First-principles data

crystal; symmetry; case; method; remark; result; expt.
SnSi3O8; Immm; -; DFT (PBEsol); -; "mass per unit volume 5.113 g/cm³; nearest-neighbor distance averaged over all atoms 1.790 Å; unit-cell parameter a 6.120 Å; b 6.248 Å; length of lattice vector c 11.24 Å"; -
Ga6SeS5; Cm; -; PBE+D3(BJ); -; "minimum distance from Ga to its nearest neighbors 2.349 Å; longest Ga bond length in the first coordination shell 2.466 Å"; -
CdPbSSe; R3m; -2% biaxial strain in the (10-10) plane; rev-vdW-DF2; -; cell volume per atom 24.9 Å³ per atom; -
InAg; C2/m; -1.2% (001) biaxial strain; DFT-LDA; -; "electronic density of states near the Fermi level (within about 0.2 eV) 0.311 states/eV per atom; mean Fermi velocity ⟨vF⟩ 12.22 10⁵ m/s"; -
4H-ZnS; P63mc; -3% biaxial strain in the (0001) plane; HSE06@PBE; -; computed Eg 3.23 eV; unstrained ZnS (4H, P63mc): band gap = 3.85 eV
MoTiN; C2; -; PET-OMat-S (machine-learned potential); -; formation energy per atom -0.86 eV atom⁻¹; -
2H-silicon carbide; P63mc; +2.4% biaxial strain in (10-10), no Poisson relaxation; MEAM (force field); -; lowest Γ-point phonon frequency excluding acoustic modes (imaginary reported as negative) 269.7 cm^-1; -
Sc2YN3; I4/mmm; -; r2SCAN meta-GGA; -; cell volume per atom 12.6 Å³ per atom; -
MgCd3Se4; Amm2; -; DFT (PBE); without LO-TO splitting; highest optical phonon frequency at Γ 264 cm^-1; -
HfNbO4; P-4m2; -; WC; -; electronic density of states near the Fermi level (within about 0.2 eV) 0.651 states/eV per atom; -
BiMg2; P-6m2; -; SevenNet-l3i5 (machine-learned potential); doubtful: it relaxed to a cell whose proportions differ from the given one's by over 8%; formation energy per atom -0.02 eV atom⁻¹; -
AlInSc2O6; R3; at a pressure of 6 GPa; HSE03; -; computed Eg 5.52 eV; -
YHg; Pm-3m; -; rSCAN; -; cell volume per atom 25.5 Å³ per atom; volume = 24.92 Å³/atom (diffraction)
SnZrCl8; P2; -; PET-OMAD-S+D3(BJ) (machine-learned potential); -; B0 13 GPa; -
L10 RhTi; -; +3.6% (001) biaxial strain; PW91; -; cell volume per atom 15.2 Å³ per atom; unstrained RhTi (P4/mmm): volume = 14.95 Å³/atom (diffraction)
NiRhRu; I4mm; -; PET-OMat-S (machine-learned potential); -; cell volume per atom 13.0 Å³ per atom; -
InAlN2; P3m1; +1% biaxial strain in the (0001) plane; PBE+D3(BJ); -; "E(ε) − E(0) 2.473 meV atom⁻¹; average of the two in-plane principal stresses (tension taken as positive) 3.002 GPa"; -
ScGaLu2O6; P-6m2; uniaxially strained by +4.5% along [1-100]; r2SCANh; -; computed minimum direct band gap 4.439 eV; -
Cu4EuP2; P42/mnm; -; PBE+U; -; formation energy per atom -0.44 eV atom⁻¹; -
TaZrCN; P4/mmm; -; r2SCAN meta-GGA; -; cell volume per atom 11.6 Å³ per atom; -
TaNbO5; I4mm; -; optB88-vdW; -; formation energy per atom -2.83 eV atom⁻¹; -
ScLi2AsS4; C2/m; -; r2SCAN meta-GGA; -; formation energy per atom -1.34 eV atom⁻¹; -
HgCdAsF; R3m; -; PET-MAD-S 1.6 (machine-learned potential); without LO-TO splitting; highest optical phonon frequency at Γ 291 cm^-1; -
TaRuBa2O6; P4/mmm; -; DFT (PBE); -; "electronic density of states near the Fermi level (within about 0.2 eV) 0.277 states/eV per atom; spin polarisation of the electronic states near the Fermi level -38.44 %; largest local magnetic moment (spin contribution) 0.828 Bohr magnetons"; -